Simulation summary

DD-RSH-CAM predicts that Pb2CdO2Cl2 (C2/m) has a calculated bandgap of 4.1 eV.

HSE predicts that Nb2TaMo3 (P2/m) has a calculated bandgap of 0.0 eV.

Experiment gives BAs (F-43m) a band gap of 1.82 eV (cubic (zinc blende), single crystal, 300 K, UV-visible absorption). PBEsol0 predicts that cubic BAs (F-43m) has a calculated bandgap of 2.4 eV.

optPBE-vdW predicts that ZrSe5 (Cmcm) (-1.6% uniaxial strain along [001]) has a calculated bandgap of 0.0 eV.